First-principles data

When LiAg₂Al (No. 123) (+1% biaxial strain in the (001) plane) is calculated with MACE-MPA-0 (machine-learned potential), the lowest ω_opt(Γ) (< 0 if imaginary) is 77.85 cm^-1.
We ran PET-MAD-S 1.6 (machine-learned potential) on MoNbAg₂Al₄ (No. 25) (-0.8% biaxial strain in the (100) plane) and found that its V/N is 15.9 Å³/atom.
We ran DFT (PBE) on CdZn₂Te₃ (No. 156) (+1% uniaxial strain along [1-100]) and found that its lattice parameter along the a axis is 4.496 Å, its lattice parameter c is 10.98 Å, its D_calc is 5.446 g cm⁻³, its ⟨dNN⟩ is 2.704 Å, its distance from cadmium to the closest atom in its first coordination shell is 2.813 Å and its maximum first-shell bond length around cadmium is 2.848 Å.
When fcc cobalt is calculated with r2SCAN meta-GGA, the net spin moment is 1.82 Bohr magnetons per atom. In experiments on it, the saturation moment per atom is 1.7 μB (fcc, bulk phase value).
We ran rev-vdW-DF2 on germanium diselenide (GeSe₂) (No. 205) and found that its D_calc is 5.064 g cm⁻³, its ⟨dNN⟩ is 2.556 Å, its lattice parameter along the a axis is 6.713 Å and its smallest separation between any germanium atom and another atom is 2.836 Å. As measured, GeSe2 (amorphous) has a density of 4.16 g/cm³ (293 K).
When α-quartz silicon dioxide (+2.4% biaxial strain in the (0001) plane) is calculated with DFT (PBEsol), the lattice parameter along the a axis is 5.077 Å, the lattice parameter c is 5.435 Å, the D_calc is 2.466 g cm⁻³, the ⟨dNN⟩ is 1.622 Å, the distance from silicon to the closest atom in its first coordination shell is 1.622 Å and the maximum first-shell bond length around silicon is 1.624 Å. Measurements on unstrained SiO2 (α-quartz, P3121) find a = 4.91, c = 5.371 Å (natural mineral, XRD Rietveld) and a density of 2.649 g/cm³ (293 K, X-ray density).
We ran DFT (PBEsol) on CdBe₄S₅ (No. 160) and found that its me* is 0.59 m0.
When K₅SnAs₃ (No. 14) (+1% biaxial strain in the (001) plane, other dimensions held) is calculated with mBJ, the me* is 0.38 m0.
We ran r2SCAN meta-GGA on Pb₃SnTi₂O₉ (No. 123) (remark: doubtful: it includes the strain energy of another functional's geometry) and found that its formation enthalpy is -2.23 eV/atom.
We ran DFT (PBE) on ordered MnSe₀.₂₅Te₀.₇₅ (No. 99) (+0.5% biaxial strain in the (001) plane) and found that its net spin moment is 0.00 Bohr magnetons per atom.
We ran rSCAN on Ru₂Si (No. 194) (at 16 GPa) and found that its mean density of states in a window of roughly ±0.2 eV centred on EF is 1.169 states/eV per atom.
We ran DFT-LDA on Sc2Ge2Se2S3 (P3m1) (+0.5% biaxial strain in the (0001) plane) and found that its ΔE vs. the undeformed cell is 0.428 meV atom⁻¹ and its mean in-plane normal stress in the tension-positive convention is 0.669 GPa.
We ran r²SCAN+rVV10 on PbCdSe₂ (No. 187) and found that its formation enthalpy is -0.40 eV/atom.
When LiAgV₂F₈ (No. 63) is calculated with r2SCAN meta-GGA, the net spin moment is 0.33 Bohr magnetons per atom.
We ran r2SCAN meta-GGA on CsRbSiBrI₅ (No. 44) (+1.6% biaxial strain in the (001) plane) (remark: doubtful) and found that its hole eff. mass (directional harmonic avg.) is 0.914 m0.
We ran WC on LiCrRu₂ (No. 225) (-0.5% biaxial strain in the (001) plane) and found that its mean density of states in a window of roughly ±0.2 eV centred on EF is 0.813 states/eV per atom and its ⟨vF⟩ is 3.474 10⁵ m/s.
When CsCuI₃ (No. 20) is calculated with DFT (PBEsol), the formation enthalpy is -0.87 eV/atom.
When ordered LiTa₀.₅Nb₀.₅S₃ (No. 146) (+2% biaxial strain in the (0001) plane) is calculated with DFT (PBE), the me* is 0.54 m0.
We ran DFT (PBE) on Ga₃PAsSb (No. 44) and found that its formation enthalpy is -0.26 eV/atom.
We ran HSE06 hybrid DFT on BiSbSe₂Te (No. 160) (+1.5% biaxial strain in the (0001) plane) and found that its calculated Eg^dir is 0.646 eV. Experiment gives unstrained BiSbSe2Te (tetradymite solid solution, R-3m) a band gap of 0.3 eV (77 K, scanning tunneling spectroscopy).
When In₂AlAs₃ (No. 20) is calculated with r2SCAN meta-GGA (remark: doubtful: it includes the strain energy of another functional's geometry), the configurational energy (I4̄m2 ordering taken as zero) is -8.788 meV atom⁻¹.
When SnCdSe₂ (No. 123) (+2.4% uniaxial strain along [001], other dimensions held) is calculated with MS2, the ΔE vs. the undeformed cell is 4.849 meV atom⁻¹ and the uniaxial stress (tension positive) is 2.648 GPa.
When ordered BaZr₀.₅Ti₀.₅O₃ (No. 123) is calculated with DFT-LDA, the calculated Eg is 1.80 eV. As measured, BaZr0.5Ti0.5O3 (alloy, Pm-3m) has a band gap of 3.3 eV (diffuse reflectance).
When ordered Sc₀.₅In₀.₅N (No. 6) is calculated with PET-OMat-S (machine-learned potential), the bulk modulus B0 is 177 GPa.